Task: estimate the MACE-MPA-0 (machine-learned potential) result for rock-salt lanthanum nitride [Fm-3m].
Answer: V/N 19 Å^3/atom
Measurements on LaN (Fm-3m) find a volume of 18.62 Å³/atom (diffraction).

Task: estimate the HSE06@PBE result for β-TaNO.
Answer: theoretical bandgap energy 3.3 eV
Experimentally, it has a band gap of 2.4 eV.

Q: What does GGA-PBEsol give for O incorporated on the N sublattice (ON) in ZrN (zirconium mononitride) [P-3m1] (1 out of 18)?
A: The substitution energy E_sub is -1.6 eV.

Task: estimate the GGA-PBE result for a sheet of TlF-I [P4/nmm] (4 layers).
Answer: ionisation energy 5.4 eV

Q: What does GGA-PBE give for the ordered Sn0.5Ge0.5O2(100) surface [Pmn21] (9.3 Å thick layer)?
A: The theoretical direct band gap is 0.354 eV.

Q: What does SevenNet-0 (machine-learned potential) give for Co2Cu [P-3m1]?
A: The Voigt–Reuss–Hill shear modulus is 46.40 GPa, the VRH Young's modulus is 127.3 GPa, the elastic stiffness constant C11 is 248.0 GPa, the elastic stiffness constant C12 is 156.3 GPa, the elastic stiffness constant C13 is 101.3 GPa and the elastic stiffness constant C33 is 277.4 GPa.

Q: What does HSE06@PBE give for a sheet of ZrSn2S6 [C2/m] (1 layer)?
A: The ionisation energy is 7.2 eV.

Task: estimate the GGA-PBE result for a neutral Ga-on-Al antisite defect (GaAl) in GaAlPSb [R3m] (28 atoms/cell).
Answer: average displacement of first-nearest-neighbor atoms away from the defect site -0.003 Å and displacement d_max of the most displaced host atom 0.019 Å

Q: What does GGA-PBE give for ordered Hf0.5Ti0.5O2 [P21/c]?
A: The V/N is 12 Å^3/atom.

Q: What does GGA-PBEsol give for the W2MoSi6(100) surface [C2/m] (11.8 Å thick layer)?
A: The mean nearest-neighbour (NN) spacing is 2.499 Å, the slab thickness between the outermost nuclei is 11.25 Å and the min. internuclear distance is 2.357 Å.

Q: What does GGA-PBEsol give for ordered CdS0.5Se0.5 [Pmn21]?
A: The V/N is 26 Å^3/atom.

Q: What does GGA-PBEsol give for the (010) surface plane of SrSO3 (strontium sulfite) [P21/m] (15.7 Å thick layer)?
A: The surface energy per unit area is 0.6 J/m2.